Calculated properties

At the HSE06 level, Bi11Cu12GdS36Sr12 [Pm] shows a calculated electronic band gap of 2.28 eV.
According to r²SCAN+rVV10, the cesium carbide Cs2C9 [P6/mmm] has a calculated electronic band gap of 0.00 eV.
According to r²SCAN+rVV10, the zinc tin telluride Zn19SnTe20 [I-4] has a calculated electronic band gap of 0.99 eV.
According to HSE06, BeCaHO5P [P2_1/c] has a calculated electronic band gap of 7.65 eV.
At the HSE06 level, the copper magnesium aluminum telluride CuMg2AlTe4 [I-4] shows a calculated electronic band gap of 2.57 eV.
At the HSE06 level, As7In23MnSe24Te [Cm] shows a calculated electronic band gap of 1.01 eV.
At the GW (G0W0@r²SCAN) level, LiCa2AlAs2Se [P2/m] (start: r²SCAN) shows a calculated electronic band gap of 2.13 eV.
According to r2SCAN, the yttrium palladium phosphide YPd2P2 [I4/mmm] has a calculated electronic band gap of 0.00 eV.
At the HSE06 level, the potassium calcium tin selenide K2CaSnSe4 [I-42m] shows a calculated electronic band gap of 2.88 eV.
According to DD-r²SCANH with spin-orbit coupling, the tantalum tungsten oxide Ta2W2O11 [R-3m] has a calculated electronic band gap of 5.24 eV.
According to r²SCAN+rVV10, the copper rhenium bromide Cu2ReBr6 [Pnn2] has a calculated electronic band gap of 1.10 eV.
At the HSE06 level, wurtzite indium arsenide [P6_3mc] shows a calculated electronic band gap of 0.47 eV. Measurements on InAs (wurtzite, P63mc) find a band gap of 0.44 eV (nanostructure, 300 K, polarized photocurrent spectroscopy).